DFT results

Cr3O8 in P-1 was studied in PBE+U, where its cell volume per atom equals 16.2 Å3/atom.
LiCrVTe3 in P-31m was studied in r²SCAN+rVV10, where its cell volume per atom equals 22.5 Å3/atom.
Within DFT (PBE), Eu2VO3Br in P4/nmm is found to have a cell volume per atom of 17.8 Å3/atom.
Cu2BeS2 in Ibam was studied in HSE06 hybrid DFT, where its cell volume per atom equals 14.9 Å3/atom.
Re3MnC in P3m1 was studied in r2SCAN meta-GGA, where its cell volume per atom equals 12.8 Å3/atom.
K3NCl6 in P3 was studied in r2SCAN meta-GGA, where its cell volume per atom equals 38.4 Å3/atom.
Within r2SCAN meta-GGA, NiPt in R-3m is found to have a cell volume per atom of 13.4 Å3/atom.
Within r²SCAN+rVV10, Ag2BeI4 in I-42m is found to have a cell volume per atom of 33.0 Å3/atom.
Within r2SCAN meta-GGA, zinc-blende CdS in F-43m is found to have a cell volume per atom of 25.4 Å3/atom. Experiment gives it a volume of 24.81 Å³/atom (diffraction).
LiLaReO5 in C2/c was studied in r2SCAN meta-GGA, where its cell volume per atom equals 13.0 Å3/atom.
Within DFT (PBE), NaOH in I4/m is found to have a cell volume per atom of 11.6 Å3/atom. In experiments on NaOH (P21/m), the volume is 10.98 Å³/atom (diffraction).
Within r²SCAN+rVV10, CoSCl in P6_3mc is found to have a cell volume per atom of 17.3 Å3/atom.
Within r2SCAN meta-GGA, Sr2MnZrO6 in Fm-3m is found to have a cell volume per atom of 12.4 Å3/atom.
Within r²SCAN+U, RbCuCoF7 in Pm is found to have a cell volume per atom of 13.5 Å3/atom.
Within DFT (PBEsol), CeNH in F-43m is found to have a cell volume per atom of 13.0 Å3/atom.
LiCuMn3S4 in Pban was studied in DFT (PBE), where its cell volume per atom equals 19.9 Å3/atom.
WBr2Cl4 in P-1 was studied in HSEsol, where its cell volume per atom equals 29.3 Å3/atom.
Nb2Ni3CdSn3 in I-4m2 was studied in r2SCAN meta-GGA, where its cell volume per atom equals 18.3 Å3/atom.
NaLiSi2O5 in Pc was studied in r2SCAN meta-GGA, where its cell volume per atom equals 12.0 Å3/atom.
Within r²SCANh, LiLa2SbO6 in P2_1/c is found to have a cell volume per atom of 12.8 Å3/atom. Experiment gives it a volume of 12.81 Å³/atom (diffraction).
BeCoF5 in P4/n was studied in r2SCAN meta-GGA, where its cell volume per atom equals 10.6 Å3/atom.
Within r²SCAN+rVV10, NbSBr in F-43m is found to have a cell volume per atom of 22.5 Å3/atom.
Within r2SCAN meta-GGA, Co3(BO3)2 in R3c is found to have a cell volume per atom of 10.5 Å3/atom. Experimentally, Co3(BO3)2 (Pnnm) has a volume of 9.49 Å³/atom (diffraction).
Within HSEsol, Cs2GaH3 in P-3m1 is found to have a cell volume per atom of 25.5 Å3/atom.
EuBeCl4 in I41/amd was studied in r2SCAN meta-GGA, where its cell volume per atom equals 25.4 Å3/atom.
Li2BaSnS4 in I-42m was studied in r2SCAN meta-GGA, where its cell volume per atom equals 24.0 Å3/atom.
Within r²SCAN+rVV10, MgCoGa2 in P2_1/c is found to have a cell volume per atom of 14.7 Å3/atom.
CdNi2O4 in Imma was studied in r²SCAN+U, where its cell volume per atom equals 11.0 Å3/atom.
CoVO4 in Cmcm was studied in r2SCAN meta-GGA, where its cell volume per atom equals 10.6 Å3/atom.
V8O7F2 in R-3m was studied in r²SCAN+U+rVV10, where its cell volume per atom equals 10.8 Å3/atom.
Within r2SCAN meta-GGA, BaFeON in Cmce is found to have a cell volume per atom of 16.2 Å3/atom.
C3H3N3 in R-3c was studied in r²SCAN+rVV10, where its cell volume per atom equals 9.8 Å3/atom.